a test of r²SCAN's magnetic order (no splitting calculated) run on CuVO2 [#194] finished: mean altermagnetic splitting in HSE06 = 0.000 eV
r²SCAN run on Y2Co15Cu2 [#5] finished: energy of formation = -0.06 eV/atom
r²SCAN run on NbRhIr [Pnma], no spin finished: energy of formation = -0.57 eV/atom
r²SCAN run on RbPt2Ge2 [#139] finished: volume = 24.0 Å³/atom
r²SCAN run on Sr2ZnTeO6 [R-3m] finished: density = 5.86 g/cm³, energy above competing phases = 69 meV/atom, cohesive energy = 4.61 eV/atom
r²SCAN run on Th2IrN2 [#139] finished: largest atomic moment = 0.94 μB, magnetisation = 0.12 T, size of the spin polarisation at Fermi level = 98 %, lead of parallel spins over the best other order = 18 meV per magnetic atom
r²SCAN run on Sc3Ni2Al3Ge [P-6] finished: volume = 16.3 Å³/atom
r²SCAN run on ZnFe2Se4 [I-4] finished: largest atomic moment = 3.46 μB, magnetisation = 0.00 T, lead of parallel spins over the best other order = -455 meV per magnetic atom
HSE06 run on As3O3Br3 [P-31m] finished: theoretical band gap = 3.66 eV
r²SCAN+rVV10 run on SnGeS3 [#14] finished: theoretical band gap = 1.64 eV; vs expt.: band gap = 2.23 eV
HSE06 run on Li2ZnSiO4 [#31] finished: theoretical band gap = 5.88 eV
r²SCAN+D4 run on P4S3Br2 [#160] finished: net moment = 0.00 μB/atom
LDA run on EuIrGaSn [Cmc21] finished: largest atomic moment = 6.61 μB, magnetisation = 1.00 T, size of the spin polarisation at Fermi level = 45 %, lead of parallel spins over the best other order = 7 meV per magnetic atom
r²SCAN+rVV10 run on Pb2PtI6 [#14], no spin finished: density = 7.03 g/cm³, cohesive energy = 2.85 eV/atom
PBE run on EuAuCd [Pnma] finished: largest atomic moment = 6.77 μB, magnetisation = 0.00 T, size of the spin polarisation at Fermi level = 0.0 %, lead of parallel spins over the best other order = -2 meV per magnetic atom
r²SCAN+U run on Ba2Co4O7 [Imm2] finished: energy of formation = -1.70 eV/atom